{"compound": "BaInBO3F2", "space_group": "P63/m", "method": "DFT-r2SCAN", "remark": "doubtful", "orientationally averaged effective hole mass (harmonic average) [m0]": 2.961}
{"compound": "Sr3Al2MoO9", "space_group": "P-3m1", "method": "r2SCAN+D3(BJ)-ATM", "orientationally averaged effective hole mass (harmonic average) [m0]": 1.124}
{"compound": "chalcopyrite MgSnP2", "method": "DFT-r2SCAN", "crystallographic density Dx [g/cc]": 3.411, "mean nearest-neighbour distance [Å]": 2.525, "lattice parameter a [Å]": 5.893, "length of lattice vector c [Å]": 11.49, "average nearest-neighbor distance at the 4-coordinate Mg site [Å]": 2.543}
{"compound": "SrSiO3", "space_group": "Pm-3m", "method": "optPBE-vdW", "calculated band gap [eV]": 2.48}
{"compound": "GaAlS3", "space_group": "Cmc21", "method": "SCAN+rVV10", "ΔEf [eV atom⁻¹]": -1.07}
{"compound": "4H-Ag", "space_group": "P63/mmc", "method": "DFT-r2SCAN", "remark": "without LO-TO splitting", "maximum zone-center phonon frequency (no LO-TO splitting) [cm^-1]": 168}
{"compound": "Li5Br4F", "space_group": "R-3m", "method": "PET-MAD-S 1.6 (machine-learned potential)", "atomic volume [Å3/atom]": 17.9}
{"compound": "CsZnBiF6", "space_group": "P312", "system": "-0.5% equibiaxial strain in (10-10)", "method": "DFT-PBEsol", "strain energy Es [meV atom⁻¹]": 0.086, "average in-plane stress (tensile positive) [GPa]": -0.132}
{"compound": "PdPtGe", "space_group": "F-43m", "method": "PET-OMat-S (machine-learned potential)", "c11 [GPa]": 153.6, "c12 [GPa]": 154.9, "c44 [GPa]": 38.14}
{"compound": "Mn2NiAl3", "space_group": "P4/mmm", "method": "MACE-MPA-0 (machine-learned potential)", "c44 [GPa]": 117.6, "ν_VRH": 0.270, "longitudinal sound speed in the polycrystalline material [km/s]": 6.667, "transverse acoustic velocity vT in polycrystalline form [km/s]": 3.740, "Debye temperature from elastic constants [K]": 528.0}
{"compound": "B20 NiSi", "lab value": "NiSi (Pnma): volume 12.10 Å³/atom (diffraction)", "method": "optB88-vdW", "atomic volume [Å3/atom]": 11.8}
{"compound": "Ca4Co", "space_group": "Pm-3m", "method": "PBEsol+DMFT", "largest screened d-shell local moment in the paramagnetic phase [μB]": 0.442, "max. d-shell μ_inst [μB]": 1.236, "quasiparticle mass enhancement": 1.340}
{"compound": "Be2Zn2S3Se", "space_group": "Pm", "method": "DFT-PBEsol", "remark": "without LO-TO splitting", "maximum zone-center phonon frequency (no LO-TO splitting) [cm^-1]": 544}
{"compound": "AgNCO", "space_group": "Cmcm", "system": "+1.6% equibiaxial strain in (010)", "method": "rVV10", "atomic volume [Å3/atom]": 15.6}
{"compound": "In2GaP2As", "space_group": "I-4m2", "system": "-1.5% equibiaxial strain in (001)", "method": "DFT (LDA)", "atomic volume [Å3/atom]": 23.8}
{"compound": "InAlTe3", "space_group": "P21/m", "method": "DFT-r2SCAN", "remark": "doubtful", "orientationally averaged effective hole mass (harmonic average) [m0]": 0.605}
{"compound": "TlNaCdO2", "space_group": "C2/m", "method": "MACE-MPA-0 (machine-learned potential)", "remark": "without LO-TO splitting", "maximum zone-center phonon frequency (no LO-TO splitting) [cm^-1]": 467}
{"compound": "AsP5", "space_group": "Cm", "method": "rev-vdW-DF2", "remark": "doubtful: the gap is so narrow that the bands may be inverted", "orientationally averaged effective hole mass (harmonic average) [m0]": 0.423}
{"compound": "MgZn3Si4O12", "space_group": "C2", "method": "DFT-r2SCAN", "ΔEf [eV atom⁻¹]": -2.59}
{"compound": "L12 Pt3Pb", "space_group": "Pm-3m", "method": "DFT (LDA)", "lowest optical phonon frequency at Γ (imaginary shown as negative) [cm^-1]": 85.34}
{"compound": "InAl2B2N5", "space_group": "Imm2", "system": "+1.5% strain applied along the [001] axis", "method": "DFT-HSE06", "lowest optical phonon frequency at Γ (imaginary shown as negative) [cm^-1]": 136.6}
{"compound": "PtAl4", "space_group": "R-3m", "method": "EAM (force field)", "remark": "doubtful: it relaxed to a cell whose proportions differ from the given one's by over 8%", "atomic volume [Å3/atom]": 15.8}
{"compound": "BaHg2", "space_group": "Imma", "system": "with the lattice vectors of BaIn2", "method": "MN15-L", "DOS near EF (about ±0.2 eV) [states/eV per atom]": 0.769}
{"compound": "Fr2CdTe2", "space_group": "Ibam", "method": "DFT-PBEsol", "K0 [GPa]": 15}
{"compound": "Pd4InGaAl4", "space_group": "C2/m", "system": "uniaxial [001] strain of -3%, laterally clamped", "method": "CHGNet 0.3.0 (machine-learned potential)", "remark": "doubtful: it relaxed to a cell whose proportions differ from the given one's by over 8%", "strain energy Es [meV atom⁻¹]": 5.723, "longitudinal stress in uniaxial tension (+) or compression (−) [GPa]": -3.591}
{"compound": "LaYTa2O8", "space_group": "C2", "method": "PBE0-1/3", "Debye temperature from elastic constants [K]": 436.0}
{"compound": "HfHgTe2", "space_group": "R-3m", "method": "PET-OMAD-S (machine-learned potential)", "remark": "without LO-TO splitting", "maximum zone-center phonon frequency (no LO-TO splitting) [cm^-1]": 189}
{"compound": "BeCd2Se3", "space_group": "P3m1", "method": "GW (G0W0 from r2SCAN)", "calculated direct band gap [eV]": 1.969}
{"compound": "IrRhZnGa", "space_group": "F-43m", "system": "(110) in-plane biaxial strain of +3%, no out-of-plane cell relaxation", "method": "DFT-PBEsol", "DOS near EF (about ±0.2 eV) [states/eV per atom]": 0.271, "Fermi-surface average of vF [10⁵ m/s]": 8.388, "strain energy Es [meV atom⁻¹]": 35.69, "average in-plane stress (tensile positive) [GPa]": 13.12}
{"compound": "BeCd3S4", "space_group": "I-42m", "method": "evGW@r2SCAN", "calculated band gap [eV]": 3.10}
{"compound": "ZnAg", "space_group": "P-3m1", "lab value": "ZnAg (Pm-3m): volume 15.72 Å³/atom (diffraction)", "method": "DFT-PBEsol", "atomic volume [Å3/atom]": 15.4}
{"compound": "ilmenite NiTiO3", "space_group": "R-3", "system": "-0.5% uniaxial strain along [0001]", "method": "B3LYP", "remark": "not the ground state", "lowest optical phonon frequency at Γ (imaginary shown as negative) [cm^-1]": 184.0}